ZnAlGaSe2STe [P1]
functional: HISS
polycrystalline transverse sound velocity: 2.443 km s⁻¹
ΘD (elastic): 276.4 K

LiCo₂GaSe₄ (lithium cobalt gallium selenide) [I4̄2m]
functional: DFT (PBEsol)
polycrystalline transverse sound velocity: 1.948 km s⁻¹
ΘD (elastic): 236.7 K

ordered AlAs₀.₂₅Sb₀.₇₅ [P4̄m2]
functional: r2SCAN meta-GGA
polycrystalline transverse sound velocity: 2.915 km s⁻¹
ΘD (elastic): 318.4 K

Ag-Cu-Zn compound Ag₂CuZn [C2/m]
functional: DFT (PBEsol)
polycrystalline transverse sound velocity: 1.970 km s⁻¹
ΘD (elastic): 269.5 K

Al₃As₂Sb [P31m]
functional: DFT (PBEsol)
polycrystalline transverse sound velocity: 2.938 km s⁻¹
ΘD (elastic): 333.6 K

Mn3Fe2RuNi3Ga3 [Imm2]
functional: PET-OMat-S (machine-learned potential)
polycrystalline transverse sound velocity: 3.001 km s⁻¹
ΘD (elastic): 433.7 K

BaSrMgAs₂ (barium strontium magnesium arsenide) [Cmc2₁]
functional: SG4
polycrystalline transverse sound velocity: 2.347 km s⁻¹
ΘD (elastic): 250.6 K

BiZr₄As₃Se₄ [Cm]
functional: PET-OMAD-S (machine-learned potential)
polycrystalline transverse sound velocity: 2.574 km s⁻¹
ΘD (elastic): 308.4 K

FeCo₂NiN (iron cobalt nickel nitride) [P4/mmm]
functional: DFT (PBEsol)
polycrystalline transverse sound velocity: 3.683 km s⁻¹
ΘD (elastic): 569.0 K

CSi₉ [Imm2]
functional: r2SCAN meta-GGA
polycrystalline transverse sound velocity: 5.633 km s⁻¹
ΘD (elastic): 709.3 K

Sr2Mg2HfScPt4 [C222]
functional: HSE06 hybrid DFT
polycrystalline transverse sound velocity: 1.729 km s⁻¹
ΘD (elastic): 204.7 K

ordered Cs₀.₅K₁.₅AgAs [Pm]
functional: DFT (PBEsol)
polycrystalline transverse sound velocity: 1.519 km s⁻¹
ΘD (elastic): 161.4 K

Ta2FeCoNi4 [Cmmm]
functional: EAM (force field)
polycrystalline transverse sound velocity: 2.522 km s⁻¹
ΘD (elastic): 368.2 K

Cd₅ZnS₄Te₂ [P1]
functional: DFT (PBEsol)
polycrystalline transverse sound velocity: 1.836 km s⁻¹
ΘD (elastic): 206.3 K

Ta2Fe3Mn [R-3m]
functional: DFT (PBEsol)
remark: doubtful
polycrystalline transverse sound velocity: 3.011 km s⁻¹
ΘD (elastic): 431.5 K

MgZnHg4Se4Te2 [Cm]
functional: DFT (PBEsol)
polycrystalline transverse sound velocity: 1.463 km s⁻¹
ΘD (elastic): 159.5 K

ordered In₀.₆Al₀.₄P₀.₄As₀.₆ [R3m]
functional: DFT (PBEsol)
polycrystalline transverse sound velocity: 2.680 km s⁻¹
ΘD (elastic): 304.9 K

Ta-Au compound TaAu [Cmcm]
functional: HSE12s
polycrystalline transverse sound velocity: 1.675 km s⁻¹
ΘD (elastic): 217.2 K

copper dialuminide [Immm]
functional: DFT (PBEsol)
polycrystalline transverse sound velocity: 2.747 km s⁻¹
ΘD (elastic): 379.0 K
experimental value: CuAl2 (I4/mcm): Debye temperature = 402 K (single crystal, from elastic constants, pulse-echo-overlap elastic constants at 4.2 K)

Ta-V-Pd compound TaV₂Pd₉ [P3̄m1]
functional: SevenNet-0 (machine-learned potential)
polycrystalline transverse sound velocity: 2.103 km s⁻¹
ΘD (elastic): 284.5 K

CdBe₃Se₂Te₂ [Fmm2]
functional: MACE-MPA-0 (machine-learned potential)
polycrystalline transverse sound velocity: 2.501 km s⁻¹
ΘD (elastic): 292.1 K

ScV₃O₆ (scandium vanadium oxide) [R3]
functional: MACE-MPA-0 (machine-learned potential)
polycrystalline transverse sound velocity: 3.927 km s⁻¹
ΘD (elastic): 590.5 K

MgCdZn2SeS3 [Cm]
functional: MACE-MPA-0+D3(BJ) (machine-learned potential)
polycrystalline transverse sound velocity: 2.313 km s⁻¹
ΘD (elastic): 274.9 K

Sr₄MnCuO₆ (strontium manganese copper oxide) [C2/m]
functional: CHGNet 0.3.0 (machine-learned potential)
polycrystalline transverse sound velocity: 2.795 km s⁻¹
ΘD (elastic): 375.3 K

InCuMgTeS₂ [Cm]
functional: MACE-MPA-0 (machine-learned potential)
polycrystalline transverse sound velocity: 2.042 km s⁻¹
ΘD (elastic): 232.4 K

Y₂RhGe (yttrium rhodium germanide) [Amm2]
functional: HSE06 hybrid DFT
polycrystalline transverse sound velocity: 2.127 km s⁻¹
ΘD (elastic): 253.5 K

ordered K₀.₇₅Rb₀.₂₅SrBi [I4mm]
functional: DFT (PBEsol)
polycrystalline transverse sound velocity: 1.167 km s⁻¹
ΘD (elastic): 109.5 K

K₂CaHfS₄ (potassium calcium hafnium sulfide) [P2/m]
functional: BEEF-vdW
polycrystalline transverse sound velocity: 2.849 km s⁻¹
ΘD (elastic): 320.2 K

Ba2SrO3 [Cmcm]
functional: DFT (PBEsol)
polycrystalline transverse sound velocity: 2.361 km s⁻¹
ΘD (elastic): 296.1 K

Cs3LaSc2S6 [Cm]
functional: PET-MAD-S 1.6+D3(BJ) (machine-learned potential)
polycrystalline transverse sound velocity: 2.553 km s⁻¹
ΘD (elastic): 279.4 K

Zr-Cr-Mn-Fe compound Zr₂CrMn₂Fe [C2/m]
functional: SevenNet-0 (machine-learned potential)
polycrystalline transverse sound velocity: 1.784 km s⁻¹
ΘD (elastic): 246.9 K

AlGa₂BN₄ [P4̄2m]
functional: DFT-LDA
polycrystalline transverse sound velocity: 5.332 km s⁻¹
ΘD (elastic): 836.5 K